DFT results

We ran PET-MAD-S 1.6 (machine-learned potential) on potassium orthovanadate [I4̄2m] and found that its volume per atom is 20.1 Å³/atom. When it is measured, the volume is 17.82 Å³/atom (diffraction).

We ran r2SCAN+D3(BJ) on Au₂Ga₂Se₃S [Cm] and found that its volume per atom is 25.2 Å³/atom.

We ran PET-OMat-S (machine-learned potential) on cubic BaF2 [Fm-3m] (-0.8% biaxial strain in the (110) plane) and found that its volume per atom is 20.5 Å³/atom. Experimentally, unstrained BaF2 (Fm-3m) has a volume of 19.86 Å³/atom (diffraction).

We ran r2SCAN+D3(BJ)-ATM on CH5NO2 [Pc] (at 1 GPa) and found that its volume per atom is 8.0 Å³/atom.

We ran r2SCAN meta-GGA on Cd₂AsI [I4̄2d] and found that its volume per atom is 34.0 Å³/atom.

We ran rev-vdW-DF2 on Cu₂In₄SbPSe₄ [C222] and found that its volume per atom is 26.8 Å³/atom.

We ran PET-MAD-S 1.6 (machine-learned potential) on Pb₄GeSn₃ [Cmm2] (+1.2% uniaxial strain along [001]) and found that its volume per atom is 36.8 Å³/atom.

We ran PET-OMat-S+D3(BJ) (machine-learned potential) on In₅AlAs₃Bi₃ [P3m1] (-3% uniaxial strain along [11-20]) and found that its volume per atom is 32.0 Å³/atom.

We ran r2SCAN meta-GGA on Al₄As₃Sb [Pmm2] (-0.5% biaxial strain in the (001) plane) and found that its volume per atom is 24.3 Å³/atom.

We ran DFT-LDA on stannite-type copper cadmium tin selenide (-3.6% biaxial strain in the (100) plane) and found that its volume per atom is 22.9 Å³/atom. Experiment gives unstrained Cu2CdSnSe4 (I-42m) a volume of 24.26 Å³/atom (diffraction).

When magnesium sulfide [P4₂/mnm] is calculated with PET-OMAD-S (machine-learned potential), the volume per atom is 23.5 Å³/atom. Experiment gives MgS (Fm-3m) a volume of 17.61 Å³/atom (diffraction).

When Ta₂ZnAl intermetallic [Amm2] (+2% biaxial strain in the (001) plane) is calculated with r2SCAN meta-GGA, the volume per atom is 16.6 Å³/atom.

We ran PBEsol0 on KInH₂ (potassium indium hydride) [Cmcm] and found that its volume per atom is 21.0 Å³/atom.

When TaWS₄ (tantalum tungsten sulfide) [P1] is calculated with r2SCAN+D3(BJ), the volume per atom is 18.5 Å³/atom.

We ran WC on AlB₃N₄ [P4̄m2] and found that its volume per atom is 6.9 Å³/atom.

We ran rev-vdW-DF2 on HfS3 [P21/m] (-1.5% uniaxial strain along [010]) and found that its volume per atom is 20.2 Å³/atom.